DFT results

When the (0001) facet of V₃Pb₄AgO₁₂ (space group P6₃, #173) is calculated with r2SCAN meta-GGA, the surface energy is 0.4 J/m2.

We ran DD-r²SCANH with spin-orbit coupling on SnSiS₄ (space group I4̄, #82) and found that its excess of the least direct gap over the band gap by DD-r2SCANH is 0.05 eV.

When MoNbInO₇ (space group P2₁/m, #11) is calculated with r²SCAN+rVV10, the shear modulus is 52 GPa and the Young's modulus is 134 GPa.

We ran r2SCAN meta-GGA on the (101̄2) facet of MoZr₄C₄N (space group P6₃/mmc, #194) and found that its surface energy is 2.6 J/m2.

When titanium trialuminide (space group I4/mmm, #139) is calculated with r2SCAN meta-GGA, the volume is 16 Å³/atom.

When the (1 3 0) facet of ZnCu₃LiSi₂S₇ (space group Cc, #9) is calculated with r2SCAN meta-GGA, the surface energy is 0.4 J/m2.

We ran HSE06 hybrid DFT on magnesium tantalate (space group P321, #150) and found that its calculated band gap is 5.1 eV. Measurements on MgTa2O6 (P42/mnm) find an optical gap of 4.28 eV (at an unstated temperature, from the absorption edge in transmission, on a single crystal).

We ran r²SCAN+rVV10 on ZnBe3Se4 (space group Cm) and found that its formation energy is -0.9 eV/atom.

When TaHfZn₇O₄N₅ (space group Cc, #9) is calculated with r2SCAN meta-GGA, the formation energy is -1.2 eV/atom.

We ran HSE06 hybrid DFT on Al₂GaLiO₂N₂ (space group Pmc2₁, #26) and found that its formation energy is -1.9 eV/atom.

When SnMgAs₂ (space group P4̄m2, #115) is calculated with HSE06+D3, the calculated band gap is 0.8 eV.

We ran r2SCAN meta-GGA on TlSc8Se3S9 (space group Pm) and found that its calculated band gap is 0.0 eV.

We ran r2SCAN meta-GGA on Al₇PtF₂₄ (space group C2/m, #12) and found that its volume is 12 Å³/atom.

We ran r2SCAN meta-GGA on CdRe₄Mo₈Sb₂ (space group I4/mmm, #139) and found that its volume is 18 Å³/atom.

When Mg₃NaSbO₆ (space group C2, #5) is calculated with r2SCAN meta-GGA, the density is 4.35 g/cm³ and the cohesive energy is 4.69 eV/atom.

We ran r2SCAN meta-GGA on L12 Rh₃Ta and found that its net magnetic moment is 0.0 μB/atom.

We ran r2SCAN meta-GGA on Ga₃Zr₈Ge₁₁AsTe (space group Amm2, #38) and found that its bulk modulus is 112 GPa.

When the (0 1 0) facet of PtNiW (space group Ama2, #40) (no spin) is calculated with r2SCAN meta-GGA, the surface energy is 2.4 J/m2.

We ran DFT (PBEsol) on MgPt4In (space group I4/mmm) and found that its net magnetic moment is 0.0 μB/atom.

We ran optB86b-vdW on hafnium ditelluride (space group P6₃mc, #186) and found that its density is 7.90 g/cm³, its energy above competing phases is 10 meV/atom and its states at Fermi level is 0.32 per eV per atom.

We ran r2SCAN meta-GGA on the (001) surface of Ti5AlGeSi8 (space group Amm2) and found that its adsorption energy of whole N2 in r2SCAN is -0.45 eV.

When VCu₂CsTe₄ (space group Pma2, #28) is calculated with r2SCAN meta-GGA, the net magnetic moment is 0.0 μB/atom.

When CsRh48Te8 (space group P4mm) is calculated with r²SCAN+rVV10, the net magnetic moment is 0.0 μB/atom.

We ran HSE06 hybrid DFT on BeZnSe₂ (space group Pna2₁, #33) and found that its net magnetic moment is 0.0 μB/atom.